DFT-LDA predicts that chromium(III) telluride (Cr2Te3) (space group R-3) (uniaxially strained by +3.6% along [0001], zero transverse strain) has a net magnetic moment of 0.02 μB/atom. Measurements on unstrained Cr2Te3 (P-31c) find a net moment of 0.8 μB/atom (from magnetisation measurements).
GGA-PBE predicts that AlBiFe2O6 (space group R3) has a formation energy of -1.55 eV/atom.
r²SCAN gives CHfTa (space group P3m1) a volume of 14.9 Å³/atom.
optB88-vdW predicts that zirconium nitride (ZrN) (space group F-43m) has a volume of 15.5 Å³/atom. Measurements on ZrN (Fm-3m) find a volume of 11.99 Å³/atom (diffraction).
GGA-PBE gives GeO4Sn (space group Cmmm) a lattice constant a of 6.526 Å, a lattice constant b of 6.642 Å, a lattice constant c of 3.082 Å, a density of 6.347 g/cm³ and a mean distance to the nearest neighbour of 1.951 Å.
SevenNet-l3i5 (machine-learned potential) gives rocksalt boron nitride (remark: doubtful: it includes the strain energy of another functional's geometry) an energy relative to the P63/mmc structure of 2176 meV/atom.
GGA-PBEsol gives titanium dioxide (TiO2) (space group P4_2/nmc) (P = 4 GPa) (remark: doubtful) a hole mass (harmonic mean over directions) of 1.086 m_e. In experiments on TiO2 (anatase, I41/amd) at ambient pressure, the hole mass is 0.8 m_e.
PBE+U gives titanium orthosilicate (TiSiO4) (space group Cmmm) a hole mass (harmonic mean over directions) of 1.763 m_e.
GGA-PBEsol predicts that CdHgTe2 (space group P3m1) has a shear modulus (Hill average) of 13.39 GPa, a Young's modulus (Hill average) of 36.26 GPa, an elastic constant C11 of 60.38 GPa, an elastic constant C12 of 35.29 GPa, an elastic constant C13 of 27.56 GPa and an elastic constant C33 of 70.92 GPa.
SevenNet-l3i5 (machine-learned potential) predicts that Ba3O9TaTi2 (space group P4/mmm) (under uniaxial strain of -3% in the [100] direction) has a volume of 13.4 Å³/atom.
HSE06@PBE predicts that AlGaN2 (space group P3m1) ((11-20) plane strained biaxially by +1.5%, remaining dimensions unchanged) has a calculated band gap of 3.66 eV.
GGA-PBE predicts that AlN2Sc (space group P-6m2) (with the lattice vectors of GaAlN2) has a lowest optical phonon at the zone centre (negative if imaginary) of -372.4 cm⁻¹.
LAK predicts that Co2FeSi (space group Fm-3m) has a volume of 11.4 Å³/atom.
r²SCAN predicts that HgMg2O4Zn (space group P4/mmm) (under biaxial strain of +1% in the (100) plane) has a volume of 11.3 Å³/atom.
GGA-PBE predicts that rokühnite (Cl2FeH4O2) has a net magnetic moment of 0.44 μB/atom. Measurements on it find a saturation moment per atom of 0.4722 μB (in a saturating field, 4 K, static-field magnetization).
GGA-PBEsol gives scandium tantalate (ScTaO4) (space group Cmc2_1) (P = 6 GPa) (remark: doubtful) a hole mass (harmonic mean over directions) of 2.574 m_e.
GGA-PBEsol gives Co6Ge3HfSi3 (space group P-6m2) a density of states within about 0.4 eV of the Fermi level of 0.656 states/eV per atom.
GGA-PBEsol gives lithium sulfate (Li2SO4) (space group Fddd) a volume of 10.0 Å³/atom. Measurements on Li2SO4 (P21/c) find a volume of 11.70 Å³/atom (diffraction).
GGA-PBE predicts that GaInP2 (space group P3m1) (with the lattice vectors of InGaAs2) has a mean distance to the nearest neighbour of 2.538 Å and a mean distance from the P site to its 4 nearest neighbours of 2.590 Å.
r²SCAN predicts that B2PSb (space group P3m1) (remark: doubtful: it includes the strain energy of another functional's geometry) has a formation energy of 0.09 eV/atom.
MACE-MPA-0 (machine-learned potential) predicts that CSiTaTi (space group R3m) has a volume of 13.5 Å³/atom.
r²SCAN gives Al4NbTi (space group Amm2) (remark: doubtful: it includes the strain energy of another functional's geometry) a formation energy of -0.38 eV/atom.
AM05 predicts that AuInO (space group Cmme) (remark: doubtful: it relaxed to a cell whose proportions differ from the given one's by over 8%) has a formation energy of -0.23 eV/atom.
LAK gives MgPd3 (space group Cmmm) a density of states within about 0.2 eV of the Fermi level of 0.563 states/eV per atom.